Computed values

Crystal  Space group  Case  experiment  Functional  Remark  Result
Ba<sub>2</sub>CdAs<sub>2</sub>  Ibam  -  -  HSE06  -  a-axis lattice constant 7.210 angstrom; cell length b 13.51 angstrom; cell length c 6.729 angstrom; ρ 5.441 g cm⁻³; mean NN distance 2.999 angstrom; mean nearest-neighbour (NN) distance of arsenic for a coordination number of 2 2.763 angstrom
Ga<sub>7</sub>As<sub>3</sub>Sb<sub>4</sub>  Cm  -  -  r2SCAN  -  a-axis lattice constant 7.278 angstrom; cell length b 4.202 angstrom; cell length c 24.15 angstrom
Zr<sub>3</sub>Ru<sub>2</sub>Si<sub>4</sub>  C2/m  -  -  r2SCAN  -  a-axis lattice constant 10.17 angstrom; cell length b 4.016 angstrom; cell length c 7.714 angstrom
Cs<sub>2</sub>NaCrF<sub>6</sub>  Fm-3m  -  a = 8.706 Å (cubic elpasolite, high-pressure form)  r2SCAN  -  a-axis lattice constant 8.681 angstrom
RbNaMg2Bi2  P4mm  -  -  r2SCAN  -  a-axis lattice constant 4.816 angstrom; cell length c 8.757 angstrom
Magnéli phase Ti<sub>8</sub>O<sub>15</sub>  -  -  a = 5.526 Å (X-ray diffraction, on the paper's own axes)  r2SCAN  -  a-axis lattice constant 5.532 angstrom; cell length b 7.121 angstrom; cell length c 13.38 angstrom
V2Sn  I4/mmm  -  -  r2SCAN  -  a-axis lattice constant 3.254 angstrom; cell length c 8.880 angstrom; ρ 7.794 g cm⁻³; mean NN distance 2.641 angstrom; closest atom–atom distance 2.567 angstrom
wollastonite-type CaGeO<sub>3</sub>  -  substitutional Au impurity at the Ge site (site 2 of 3), sublattice concentration 1/6  -  r2SCAN  -  a-axis lattice constant 7.195 angstrom; cell length b 7.451 angstrom; cell length c 8.151 angstrom; avg. dopant–NN distance (4 neighbors) 1.973 angstrom; ΔV<sub>atom</sub>/V<sub>atom</sub> -1.893 %
ordered CoGa<sub>0.25</sub>Al<sub>0.75</sub>  Pmmm  substitutional Fe impurity at the Al site (site 2 of 2), sublattice concentration 1/12  -  r2SCAN  doubtful  a-axis lattice constant 2.891 angstrom; cell length b 3.978 angstrom; cell length c 7.951 angstrom; avg. dopant–NN distance (8 neighbors) 2.453 angstrom; ΔV<sub>atom</sub>/V<sub>atom</sub> 1.050 %
La<sub>3</sub>Zn<sub>2</sub>Sn<sub>2</sub>  Immm  -  -  r2SCAN  -  a-axis lattice constant 4.474 angstrom; cell length b 4.632 angstrom; cell length c 19.38 angstrom
SrRu<sub>2</sub>O<sub>6</sub>  P6<sub>3</sub>/mcm  -  -  PBEsol  -  a-axis lattice constant 5.224 angstrom; cell length c 10.28 angstrom; ρ 5.271 g cm⁻³; mean NN distance 1.991 angstrom; closest atom–atom distance 1.924 angstrom
La<sub>2</sub>Ir<sub>4</sub>CoAs<sub>3</sub>  P-4m2  -  -  r2SCAN  -  a-axis lattice constant 4.224 angstrom; cell length c 10.24 angstrom
CuSiO<sub>3</sub>  Pmma  -  a = 8.774, b = 2.833, c = 4.636 Å (orthorhombic, CuGeO3 type, powder, standard setting, X-ray diffraction, on the paper's own axes)  r²SCAN+rVV10  not the ground state  a-axis lattice constant 8.563 angstrom; cell length b 2.831 angstrom; cell length c 4.621 angstrom
Y5AgCu2  I4/mcm  -  -  r2SCAN  -  a-axis lattice constant 7.840 angstrom; cell length c 12.96 angstrom
CuCr<sub>4</sub>AlSe<sub>8</sub>  F-43m  substitutional I impurity at the Se site (next to 3 Cr and 1 Cu), doped with 6.25% iodine  -  r2SCAN  -  a-axis lattice constant 10.56 angstrom; avg. dopant–NN distance (4 neighbors) 2.730 angstrom; ΔV<sub>atom</sub>/V<sub>atom</sub> 2.234 %
Ca<sub>2</sub>Rh<sub>3</sub>Ni  R-3m  substitutional Mn impurity at the Ni site, sublattice concentration 1/4  -  PBEsol  -  a-axis lattice constant 5.304 angstrom; cell length c 12.35 angstrom; avg. dopant–NN distance (6 neighbors) 2.548 angstrom; ΔV<sub>atom</sub>/V<sub>atom</sub> 0.891 %
SbSe<sub>2</sub>  C2/m  substitutional Bi impurity at the Sb site, sublattice concentration 1/12  -  r²SCAN+D3(BJ)  -  a-axis lattice constant 11.29 angstrom; cell length b 4.031 angstrom; cell length c 7.944 angstrom; avg. dopant–NN distance (5 neighbors) 2.888 angstrom; ΔV<sub>atom</sub>/V<sub>atom</sub> 0.306 %
ScInS2  R-3m  -  -  HSE06  -  a-axis lattice constant 3.755 angstrom; cell length c 22.38 angstrom; ρ 4.082 g cm⁻³; mean NN distance 2.737 angstrom; closest atom–atom distance 2.595 angstrom
Pt<sub>5</sub>NiP  P4/mmm  substitutional Cu impurity at the Ni site, sublattice concentration 1/4  -  PBEsol  -  a-axis lattice constant 3.853 angstrom; cell length c 6.851 angstrom; avg. dopant–NN distance (12 neighbors) 2.757 angstrom
AuFeF<sub>6</sub>  P-1  -  -  r²SCAN+rVV10  -  a-axis lattice constant 4.887 angstrom; cell length b 4.838 angstrom; cell length c 5.430 angstrom; ρ 5.871 g cm⁻³; mean NN distance 1.904 angstrom; mean nearest-neighbour (NN) distance of iron for a coordination number of 2 1.809 angstrom
Zn8S3Se5  R3m  -  -  r2SCAN  -  a-axis lattice constant 3.932 angstrom; cell length c 77.13 angstrom
Ir<sub>3</sub>Sn<sub>4</sub>  R-3m  -  -  r2SCAN  -  a-axis lattice constant 4.171 angstrom; cell length c 28.35 angstrom; ρ 12.27 g cm⁻³; mean NN distance 2.680 angstrom; closest atom–atom distance 2.640 angstrom
ZrS2  Cmc21  -  ZrS2 (hexagonal, P-3m1): density 3.87 g/cm³  r²SCAN+D3(BJ)  -  a-axis lattice constant 3.673 angstrom; cell length b 6.360 angstrom; cell length c 11.80 angstrom; ρ 3.743 g cm⁻³; mean NN distance 2.562 angstrom; mean nearest-neighbour (NN) distance of zirconium for a coordination number of 6 2.563 angstrom
double perovskite Ba<sub>2</sub>LuIrO<sub>6</sub>  -  -  a = 8.284 Å (4 K, neutron powder diffraction)  r2SCAN  -  a-axis lattice constant 8.285 angstrom